- orthorhombic copper germanium sulphide [Imm2, no. 44], substitutional silicon on the copper site, 1 in 10: r2SCAN unit-cell parameter a 4.028 angstrom, unit-cell edge length b 11.06 angstrom, cell length c 5.092 angstrom, ⟨d⟩ from the doped site to its 4 NNs 2.167 angstrom, change in average atomic volume 3.293 %
- orthorhombic MgZrCo [Cmcm, no. 63]: PBEsol unit-cell parameter a 3.163 angstrom, unit-cell edge length b 17.25 angstrom, cell length c 3.965 angstrom
- tetragonal Ba2PdAg3Bi4 [P-4m2, no. 115], substitutional magnesium on the silver site (4-fold site), 16.7% Mg: r2SCAN unit-cell parameter a 4.889 angstrom, cell length c 12.05 angstrom, ⟨d⟩ from the doped site to its 4 NNs 2.877 angstrom, change in average atomic volume 0.154 %
- cubic Cs4HF3 [Pm-3m, no. 221]: r2SCAN unit-cell parameter a 6.067 angstrom
- orthorhombic copper metagermanate, substitutional arsenic on the germanium site, 1 in 8: r²SCAN+D3(BJ) (remark: not the ground state) unit-cell parameter a 8.250 angstrom, unit-cell edge length b 2.947 angstrom, cell length c 4.873 angstrom, ⟨d⟩ from the doped site to its 4 NNs 1.706 angstrom, change in average atomic volume 0.974 %
- trigonal PtCuAl3 [P3m1, no. 156]: r2SCAN unit-cell parameter a 4.202 angstrom, cell length c 5.033 angstrom, volumetric mass density 7.329 g/cm^3, average distance from each atom to its closest neighbor 2.476 angstrom, closest atom–atom distance 2.445 angstrom
- tetragonal Mo4GaSe8 [I-4m2, no. 119], substitutional sulfur on the selenium site (3-fold site), 1 in 16: r2SCAN (remark: doubtful: the cells may differ in a second way, such as a distortion that only some of them made, so their differences needn't come from the stated change) unit-cell parameter a 7.236 angstrom, cell length c 10.23 angstrom, change in average atomic volume -0.324 %
- orthorhombic In3Al4N7 [Imm2, no. 44], substitutional phosphorus on the nitrogen site (next to 3 Al and 1 In), 1 in 14: r2SCAN unit-cell parameter a 3.324 angstrom, unit-cell edge length b 23.69 angstrom, cell length c 4.638 angstrom, ⟨d⟩ from the doped site to its 4 NNs 2.278 angstrom, change in average atomic volume 5.147 %
- tetragonal Pd3Au4Bi [I4/mmm, no. 139]: r2SCAN unit-cell parameter a 4.108 angstrom, cell length c 16.80 angstrom
- orthorhombic Ti3SnO [Cmcm, no. 63]: r2SCAN unit-cell parameter a 3.134 angstrom, unit-cell edge length b 11.20 angstrom, cell length c 8.476 angstrom, volumetric mass density 6.212 g/cm^3, average distance from each atom to its closest neighbor 2.243 angstrom, mean interatomic distance between titanium and its 2 nearest neighbouring atoms 2.112 angstrom
- tetragonal Ta3W2Ru [P4/mmm, no. 123], substitutional iron on the tungsten site, 1 in 8: r2SCAN unit-cell parameter a 3.187 angstrom, cell length c 9.629 angstrom, ⟨d⟩ from the doped site to its 8 NNs 2.750 angstrom, change in average atomic volume -1.059 %
- Hf2PdGe2 [P4/mbm], As substituting for Ge, 1 in 12: r2SCAN unit-cell parameter a 6.609 angstrom, cell length c 3.981 angstrom, ⟨d⟩ from the doped site to its 9 NNs 2.725 angstrom, change in average atomic volume -0.007 %
- monoclinic Sc3FeSi3 [C2/m, no. 12], substitutional hafnium on the scandium site (10-fold site), 1 in 18: r2SCAN unit-cell parameter a 9.845 angstrom, unit-cell edge length b 3.961 angstrom, cell length c 12.76 angstrom, ⟨d⟩ from the doped site to its 10 NNs 2.825 angstrom, change in average atomic volume -0.243 %
- monoclinic In4Al2NP5 [Pm, no. 6], substitutional tin on the phosphorus site (site 4 of 5), 1 in 10: r2SCAN unit-cell parameter a 6.897 angstrom, unit-cell edge length b 3.962 angstrom, cell length c 9.942 angstrom, ⟨d⟩ from the doped site to its 4 NNs 2.678 angstrom, change in average atomic volume 2.660 %
- Pd5SnSe2, sheet: r2SCAN unit-cell parameter a 4.030 angstrom, z_max − z_min of the atomic positions 6.869 angstrom
- hexagonal LaAg3Al2 [P6/mmm, no. 191], substitutional lead on the aluminum site, 1 in 12: r2SCAN unit-cell parameter a 5.773 angstrom, cell length c 4.288 angstrom, ⟨d⟩ from the doped site to its 6 NNs 2.853 angstrom, change in average atomic volume 1.935 %
- BaIr2B2 [I4/mmm], Cl substituting for B, 1 in 10: r2SCAN unit-cell parameter a 4.017 angstrom, cell length c 11.51 angstrom, ⟨d⟩ from the doped site to its 4 NNs 2.857 angstrom, change in average atomic volume 4.267 %
- SrO2 [Cmcm], Na substituting for Sr, 1 in 16: PBEsol unit-cell parameter a 5.139 angstrom, unit-cell edge length b 8.153 angstrom, cell length c 4.856 angstrom, ⟨d⟩ from the doped site to its 8 NNs 2.542 angstrom, change in average atomic volume -0.401 %
- YZrSb [I4/mmm], Pb substituting for Sb, 1 in 10: r2SCAN unit-cell parameter a 4.284 angstrom, cell length c 16.68 angstrom, ⟨d⟩ from the doped site to its 9 NNs 3.129 angstrom, change in average atomic volume 0.497 %
- cubic Zn4B6O13 [I-43m, no. 217]: r2SCAN unit-cell parameter a 7.463 angstrom [measured: a = 7.476 Å (300 K, powder X-ray diffraction)]
- tetragonal nickel(II) aluminate [I4_1/amd, no. 141], substitutional cobalt on the nickel site, 1 in 4: PBEsol unit-cell parameter a 5.708 angstrom, cell length c 8.077 angstrom, ⟨d⟩ from the doped site to its 4 NNs 1.937 angstrom, change in average atomic volume 0.180 %
- tetragonal Cs2PdCuCl6 [I4/mmm, no. 139], substitutional bromine on the chlorine site (next to 1 Cu), 1 in 24: r2SCAN unit-cell parameter a 7.141 angstrom, cell length c 10.12 angstrom, average distance from the impurity site to its closest neighbour 2.388 angstrom, change in average atomic volume 0.652 %
- rhombohedral V3Mo2 [R-3m, no. 166]: r2SCAN unit-cell parameter a 4.245 angstrom, cell length c 13.57 angstrom, volumetric mass density 8.110 g/cm^3, average distance from each atom to its closest neighbor 2.597 angstrom, closest atom–atom distance 2.591 angstrom
- PrNi4Cd [F-43m], Hg substituting for Cd, 1 in 4: PBEsol unit-cell parameter a 6.959 angstrom, ⟨d⟩ from the doped site to its 16 NNs 2.922 angstrom, change in average atomic volume 0.176 %
- GeSiC [P1]: r2SCAN unit-cell parameter a 3.368 angstrom, unit-cell edge length b 6.097 angstrom, cell length c 8.992 angstrom
- orthorhombic SnZnCrSe4 [Imma, no. 74], substitutional gallium on the tin site, 1 in 4: r2SCAN unit-cell parameter a 7.662 angstrom, unit-cell edge length b 7.651 angstrom, cell length c 10.88 angstrom, ⟨d⟩ from the doped site to its 6 NNs 2.598 angstrom, change in average atomic volume -2.220 %
- cubic ordered SrMg0.5Zn0.5 [Fm-3m, no. 225], substitutional silver on the magnesium site, 1 in 8: r2SCAN unit-cell parameter a 8.042 angstrom, ⟨d⟩ from the doped site to its 8 NNs 3.379 angstrom, change in average atomic volume -1.503 %
- orthorhombic Sr2Pt2GaAl [Ibam, no. 72]: r2SCAN unit-cell parameter a 6.304 angstrom, unit-cell edge length b 14.07 angstrom, cell length c 6.308 angstrom, volumetric mass density 7.861 g/cm^3, average distance from each atom to its closest neighbor 2.795 angstrom, closest atom–atom distance 2.537 angstrom
- triclinic bismuth orthotantalate, substitutional selenium on the oxygen site (site 3 of 8), 1 in 16: HSE06 unit-cell parameter a 5.745 angstrom, unit-cell edge length b 7.955 angstrom, cell length c 7.758 angstrom, ⟨d⟩ from the doped site to its 2 NNs 2.569 angstrom, change in average atomic volume 5.881 %
- orthorhombic Si5C7 [Pmm2, no. 25], substitutional arsenic on the silicon site (site 4 of 5), 1 in 20: r2SCAN unit-cell parameter a 2.935 angstrom, unit-cell edge length b 3.003 angstrom, cell length c 13.40 angstrom, ⟨d⟩ from the doped site to its 4 NNs 1.910 angstrom, change in average atomic volume 0.416 %
- Sc3NiAu2 [P4/mmm], Cu substituting for Ni, 1 in 4: r2SCAN unit-cell parameter a 3.288 angstrom, cell length c 10.11 angstrom, ⟨d⟩ from the doped site to its 8 NNs 2.805 angstrom, change in average atomic volume 0.611 %
- rhombohedral manganous oxide [R-3m, no. 166], under -3.6% of biaxial strain in the (0001) plane: PBEsol unit-cell parameter a 3.033 angstrom, cell length c 7.601 angstrom [measured: unstrained MnO (NaCl type, rhombohedrally distorted, R-3m): a = 4.45 Å]